CAM-B3LYP gives Sr2SCl2 in P-3m1 a calculated band gap of 7.79 eV.
HISS predicts that Sc3RuPt2 in C2/m has a calculated band gap of 0.00 eV.
hybrid DFT (HSE06) predicts that InIrHfMg in F-43m, no. 216 has a calculated band gap of 1.20 eV.
DSH+SOC predicts that SrCaGaSbO6 in I-4 has a calculated band gap of 5.08 eV.
hybrid DFT (HSE06) predicts that Cd2RbBO3BrCl in R3, no. 146 has a calculated band gap of 4.08 eV.
hybrid DFT (HSE06) predicts that Zn2MgS3 in I-4m2, no. 119 has a calculated band gap of 3.68 eV.
TASK predicts that cadmium silicon phosphide chalcopyrite has a calculated band gap of 2.10 eV. In the lab, it shows a band gap of 2.2 eV.
r2SCAN+rVV10+SOC gives SrYScTe4 in P2/m (+0.8% biaxial strain in the (001) plane) a calculated band gap of 0.72 eV.